First-principles data

formula & space group & case & lab value & method & result \\
\hline
Cs3Ta3O6(BO3)2 & P31m & - & - & r²SCAN & density 6.86 g/cm³; cohesive energy 6.41 eV/atom \\
GeSc₂Se₄ & R3̄m & - & - & r2SCAN+rVV10 with the gap of HSE06, with independent particles & film's extinction coefficient k at 365 nm 2.54; film's refractive index n at 365 nm 4.14 \\
Ba₇Bi₈O₂₄ & I4̄ & - & - & r²SCAN & formation energy -1.87 eV per atom \\
CsGaSnTe₄ & P4/nbm & - & - & r2SCAN+rVV10 & shear modulus 5 GPa; Young's modulus 13 GPa \\
columbite-type MgNb₂O₆ & - & - & - & r²SCAN & shear modulus 76 GPa; Young's modulus 195 GPa \\
As₄CdGa₂Ge & Pmn2₁ & (110) face & - & r2SCAN+rVV10 & ionization potential 5.15 eV \\
Nb₅Pb₂Te₂Tl & P4/mmm & - & - & rev-vdW-DF2 & volume 23.6 Å³ per atom \\
ordered Ga₀.₂Al₀.₈N & P3m1 & - & - & HSE06 & formation energy -1.32 eV per atom \\
Ga₂InSe₄ & Cc & - & - & r2SCAN+rVV10 & volume 26.8 Å³ per atom \\
ZnSc8Hf3Zr4N16 & R3m & - & - & r²SCAN & net magnetic moment 0.00 μB per atom \\
Au₂LiSn₂ & Pmmn & - & - & HSE06, intrinsic part, bands filled at 300 K & spin Hall conductivity in HSE06 310 ħ/e S/cm; spin Hall conductivity in HSE06 with the spin along its own flow 115 ħ/e S/cm \\
Sc2OS & P-3m1 & - & - & r²SCAN & formation energy -2.59 eV per atom \\
NaNi4O5 & C2/m & - & - & r²SCAN & density 6.10 g/cm³; energy above competing phases 31 meV/atom; cohesive energy 4.62 eV/atom; states at Fermi level 0.45 per eV per atom \\
MgNb2O4 & Pnnm & gap: G0W0, wavelength: 1550, thickness: 500 & - & r2SCAN with independent particles and G0W0's gap, at 1550 nm & refractive index at 1550 nm, if that lies below the direct gap 2.81; birefringence at 1550 nm, if that lies below the direct gap 1.006 \\
β-Cl₃Ti & - & - & - & r2SCAN+U+rVV10 & shear modulus 9 GPa; Young's modulus 23 GPa \\
As₂Se₆Zn₃ & I4̄3m & temperature: 900, bands: hse06, carriers: electrons, doping: 19 & - & perturbation theory (r2SCAN) & electronic permittivity, as AMSET was given it 6.3 \\
AlGaGe₂Si₄Te₂ & R3̄m & - & - & r2SCAN+rVV10 & volume 24.5 Å³ per atom \\
CsHo₂Te₃ & R3m & - & - & anisotropic Eliashberg theory in r2SCAN & superconducting temperature by anisotropic Eliashberg theory in r2SCAN 0.0 K \\
Bi2MnTiO6 & P21 & - & - & r²SCAN & volume 14.4 Å³ per atom \\
CaCuKNaO₂ & I4̄m2 & - & - & r²SCAN & contrast of the reflectance between polarisations at 633 nm 9 points; mean ε2 of the transitions between bands from 800 to 2500 nm 3.3; mean absorption of a small sphere in water from 700 to 1350 nm 10.2 μm² per μm³; mean absorption of a small sphere in water from 400 to 700 nm 21.8 μm² per μm³ \\
MgInAlS4 & Imma & bands: hse06, direction: fastest, kelvin: 300, field: 100, length: 50 & - & ensemble Monte Carlo (on r2SCAN's valleys corrected by HSE06) & mean velocity of electrons over their first 50 nm at 100 kV/cm 1.05 10⁷ cm/s; electron mobility along the field by Monte Carlo 190 cm²/(V s) \\
Be₄MgS₅ & P2₁ & (001) face & - & r2SCAN+rVV10 & surface energy 0.71 J/m² \\
Be2AlPN4 & Pmn21 & - & - & HSE06 & computed least direct gap 6.71 eV; density 3.29 g/cm³; energy above competing phases -18 meV/atom \\
rhombohedral BaCeO3 & R-3c & - & volume = 17.32 Å³/atom (diffraction) & r2SCANh & volume 17.0 Å³ per atom \\
GeHfTe₄ & Cm & - & - & rev-vdW-DF2 & net magnetic moment 0.00 μB per atom \\
In₅SbTe₄ & I4/mmm & - & - & r2SCAN+rVV10 & spin polarisation of the current, negative for the minority spin 0.00 %; root-mean-square Fermi velocity 10.65 10⁵ m/s; lowest plasma frequency of any direction 4.12 eV; resistivity times mean free path 16.2 10⁻¹⁶ Ω m²; resistivity times mean free path, along the best axis 13.1 10⁻¹⁶ Ω m²; resistivity times mean free path, along the worst axis 31.7 10⁻¹⁶ Ω m² \\
HoIn & Pm3̄m & - & - & r²SCAN & bulk modulus 64 GPa \\
Tl2SrTe2 & P-3m1 & (0001) surface & - & r2SCAN+rVV10 & ionization potential 4.04 eV \\
CdLi₂Te₂ & P3m1 & - & - & r2SCAN+rVV10 with the gap of HSE06, with independent particles & highest principal long-wave refractive index 2.61; energy of the single oscillator that stands for its dispersion 4.8 eV \\
Ni₉O₁₀Zn & P1̄ & - & - & r2SCAN+U & formation energy -1.27 eV per atom \\
GeMoZr & I4/mmm & - & - & PBEsol & shear modulus 46 GPa; Young's modulus 128 GPa \\
CaHf3S6 & C2/m & (131) surface & - & r2SCAN+rVV10 & surface energy 0.67 J/m² \\